| formula | symmetry | case | functional | remark | result | experimental value |
|---|---|---|---|---|---|---|
| Hg3Zn2Te5 | R3m | - | DFT-PBEsol | - | theoretical electronic band gap 0.00 eV | - |
| BeSnPSb | Cc | - | PET-OMAD-S (machine-learned potential) | - | volume 23.1 Å³/atom | - |
| Nb6Mo5Pt | Immm | - | DFT (r2SCAN) | - | volume 16.7 Å³/atom | - |
| SnSe | Pm-3m | - | hybrid DFT (HSE06) | - | volume 24.0 Å³/atom | SnSe (Fm-3m): volume = 27.27 Å³/atom (diffraction) |
| Ti2NbMn3 | P4/mmm | -2.25% uniaxial strain along [001], other dimensions held | DFT (r2SCAN) | doubtful: the k-mesh, or the interpolation on it, may be too coarse | density of states within about 0.2 eV of the Fermi energy 0.894 states/eV per atom | - |
| W3Nb | Cmcm | - | MS-B86bl | doubtful | density of states within about 0.2 eV of the Fermi energy 0.345 states/eV per atom | - |
| MnAl2 | P4/mmm | - | DFT (r2SCAN) | - | longitudinal sound velocity vl (polycrystalline) 7.071 km s⁻¹; transverse sound velocity vt of the polycrystalline aggregate 4.389 km s⁻¹; Debye temperature ΘD from the average sound velocity 568.5 K | - |
| Mo2GaC | R3m | - | hybrid DFT (HSE06) | doubtful: it includes the strain energy of another functional's geometry | ΔEf -0.14 eV per atom | - |
| W2V2SSe7 | P3m1 | - | r2SCAN+D3(BJ) | - | magnetic moment 0.16 μB per atom | - |
| SrLiTeF | P4/nmm | - | DFT (LDA) | - | theoretical electronic band gap 2.54 eV | - |
| ZnCdHg3S2Te3 | Pm | +0.5% biaxial strain in the (001) plane | Stillinger-Weber (force field) | - | elastic strain energy 0.359 meV atom⁻¹; mean biaxial stress (tension positive) 0.402 GPa | - |
| In2B2PAsSb2 | Amm2 | - | DFT-PBEsol | - | ΔEf 0.24 eV per atom | - |